Computed values

We ran r2SCAN+D3(BJ) on TiHfSSe2Te (Pm) (+4.5% shear deformation between [001] and [010]) (remark: doubtful: the cells may differ in a second way, such as a distortion that only some of them made, so their differences needn't come from the stated change) and found that its average nearest-neighbor distance is 2.540 Å, its shortest Hf–neighbor distance in the first coordination shell is 2.500 Å and its d_max from Hf to its first coordination shell is 2.873 Å.
We ran OFR2 on the calcium titanium fluoride CaTiF6 (Fm-3m) and found that its formation energy per atom is -3.62 eV per atom.
We ran HISS on Li4H16As3PC4O12 (P1) and found that its calculated band-gap energy is 7.52 eV.
We ran r2SCAN+rVV10 on the Hf-Ti-Ta compound Hf4TiTa (Amm2) (remark: doubtful: it includes the strain energy of another functional's geometry) and found that its formation energy per atom is 0.18 eV per atom.
When the scandium titanium nitride Sc2Ti3N4 (P-3m1) (in the Sc2Zr3N4 lattice) is calculated with vdW-DF3-opt1 (remark: doubtful), the density of states N(E) averaged over approximately E_F ± 0.2 eV is 0.549 states/eV per atom.
When the scandium copper germanide Sc2CuGe3 (P-6m2) is calculated with DFT-HSE06 (remark: without LO-TO splitting), the highest optical phonon frequency at Γ is 284 cm⁻¹.
We ran DD-RSH-CAM on the magnesium carbide MgC2 (P4_2/mnm) ((001) plane strained biaxially by +1.6%) and found that its energy at which optical absorption first reaches 10 per micrometre is 6.501 eV, its optical reflectivity at a wavelength of 589 nm is 10.44 %, its 589 nm refractive index is 1.955, its Im(ñ) at 589 nm is 0.000, its 193 nm refractive index is 2.765 and its Im(ñ) at 193 nm is 0.141.
We ran SevenNet-0 (machine-learned potential) on the La-Ag-Zn-Pt compound La10Ag8ZnPt (I4/mmm) and found that its formation energy per atom is -0.37 eV per atom.
When the lanthanum rhodium gallium silicide LaRhGa4Si2 (P4/mmm) is calculated with DFT-PBEsol, the volume is 17.9 Å3/atom.
We ran DFT-r2SCAN on FePSe (P21/c) (+1.5% uniaxial strain along [001]) and found that its strain energy is 3.323 meV/atom and its σ (uniaxial, tension positive) is 4.987 GPa.
We ran DFT (LDA) on Mn2B2Ge (Cmmm) and found that its density of states N(E) averaged over approximately E_F ± 0.2 eV is 0.781 states/eV per atom, its spin polarization ratio near the Fermi energy is 18.92 % and its maximum local spin moment is 0.456 μB.
When the potassium uranium copper sulfide KUCuS3 (Cmcm) (+1.5% strain applied along the [001] axis) is calculated with DFT-r2SCAN, the density of states N(E) averaged over approximately E_F ± 0.4 eV is 0.315 states/eV per atom, the spin polarization ratio near the Fermi energy is 99.98 % and the maximum local spin moment is 2.080 μB.
When Mn2FePtPd2 (P4mm) (+3% uniaxial strain along [110]) is calculated with r2SCAN+rVV10 (remark: not the ground state), the net spin moment is 2.13 μ_B/atom.
When α-Pt3Nb ((001) plane strained biaxially by +0.5%) is calculated with PET-OMAD-S (machine-learned potential), the volume is 15.4 Å3/atom. In the lab, unstrained Pt3Nb (P21/m) shows a volume of 15.35 Å³/atom (diffraction).
We ran DFT-HSE06 on Hf3InN (Pm-3m) (on the lattice of Ti3InN) and found that its calculated band-gap energy is 0.00 eV.
We ran SevenNet-l3i5 (machine-learned potential) on BaSbO3 (C2/m) (remark: doubtful: the cell is unstable against strain in DFT) and found that its bulk modulus is 117 GPa.
When the Mn-Al compound Mn5Al6 (Immm) is calculated with HSE03, the density of states N(E) averaged over approximately E_F ± 0.4 eV is 0.357 states/eV per atom, the spin polarization ratio near the Fermi energy is -29.16 % and the maximum local spin moment is 3.475 μB.
We ran DFT-r2SCAN on CdTi4SiC2 (P-6m2) and found that its density of states N(E) averaged over approximately E_F ± 0.2 eV is 0.398 states/eV per atom.
When Lu2O2Cl5 (Cmmm) (in the U2O2Cl5 lattice) is calculated with r2SCAN+SOC, the density of states N(E) averaged over approximately E_F ± 0.2 eV is 1.749 states/eV per atom.
When BaAuZn (Cmcm) is calculated with DFT-HSE06, the calculated band-gap energy is 0.00 eV.
When the Co-Pt-Ni compound Co2Pt6Ni (Fmmm) is calculated with PET-OMat-S (machine-learned potential) (remark: without LO-TO splitting), the highest optical phonon frequency at Γ is 238 cm⁻¹.
When Y4O4IBr3 (I4mm) is calculated with MVS (remark: doubtful), the directionally averaged hole effective mass (harmonic mean) is 0.847 m_0.
When C6H4BCl3N2Se (C2/m) is calculated with r2SCAN+D3(BJ)+SOC, the formation energy per atom is -0.26 eV per atom.
We ran MS-PBEl on Mn3Si (Fm-3m) (+1% biaxial strain in the (001) plane, other dimensions held) and found that its net spin moment is 0.75 μ_B/atom.